At the v2-sregTM level, YAlCl6 [No. 5] shows a calculated E_g of 4.77 eV.

At the r2SCAN meta-GGA level, K2PbSnGeTe4 [No. 8] shows a calculated E_g of 0.96 eV.

At the HSE06+D3(BJ) level, alpha-nitrogen [No. 205] (shear strain of +0.75% between the [001] and [110] directions) shows a calculated E_g of 9.43 eV. In experiments on N2 (Pa-3), the optical gap is 8.5 eV (film, 6 K, VUV absorption).

At the HSE06 hybrid DFT level, ZrAu4 [No. 87] (+1% equibiaxial strain in (001)) shows a calculated E_g of 0.00 eV.

According to SOGGA11-X, ordered Tl2Cd0.5Hg0.5SiSe4 [No. 111] (at the lattice parameters of Tl4CdHgSi2Te8) has a calculated E_g of 3.18 eV.

At the HSE06+D3(BJ) level, C8H5ClN4 [P-1] (at 3 GPa) shows a calculated E_g of 3.45 eV.

According to HSE06 hybrid DFT, Ag2CdGeTe4 [No. 121] (-4.5% strain along [100], no Poisson relaxation) has a calculated E_g of 0.55 eV.

At the DFT (PBEsol) level, YPd2Al [No. 194] (biaxially strained by +2% in the (0001) plane, cell otherwise fixed) shows a calculated E_g of 0.00 eV.

At the PBEsol+DMFT level, Hf2ZrMoN2 [Amm2] shows a calculated E_g of 0.00 eV.

According to HSE06 hybrid DFT, Cu4Al3 [R3] has a calculated E_g of 0.00 eV. Experiment gives Cu4Al3 (monoclinic) a band gap of 0 eV (metallic, no gap).

At the evGW0@r2SCAN level, YNbS4 [No. 88] shows a calculated E_g of 2.06 eV.

According to DFT-LDA, C3Si [No. 51] (+4.5% equibiaxial strain in (001)) has a calculated E_g of 0.53 eV.

At the HSE06 hybrid DFT level, CaZnSi [No. 194] shows a calculated E_g of 0.00 eV.

According to HSE06 hybrid DFT, La4VP2Se [No. 10] (remark: not the ground state) has a calculated E_g of 0.00 eV.

According to HSE06 hybrid DFT, argyrodite Li6PO5Br (biaxially strained by +1.5% in the (001) plane, cell otherwise fixed) has a calculated E_g of 6.91 eV.

According to HSE12, CuCdGaS3 [Cc] (P1 order with 71% unlike pairs) has a calculated E_g of 1.90 eV.

At the DSH+SOC level, bromide of Millon's base (Hg2NBr) shows a calculated E_g of 2.70 eV.

According to DFT (PBEsol), Ge6SSe3Te2 [No. 156] (+2% equibiaxial strain in (0001)) has a calculated E_g of 0.28 eV.

According to BEEF-vdW, URuSb2 [No. 129] has a calculated E_g of 0.00 eV.

According to r2SCAN+D3(BJ)-ATM, Hf2Nb3Te4 [No. 8] has a calculated E_g of 0.00 eV.

According to DD-r2SCANH, CsK2Au3C6 [No. 12] has a calculated E_g of 3.89 eV.

At the PBEsol+DMFT level, CrPt6Pb [No. 123] shows a calculated E_g of 0.00 eV.

At the r2SCAN meta-GGA level, In2Ga3As2Bi3 [No. 44] shows a calculated E_g of 0.00 eV.

At the PBEsol+DMFT level, Co4PtNi3 [C2/m] (-1.5% biaxial strain in the (100) plane) shows a calculated E_g of 0.00 eV.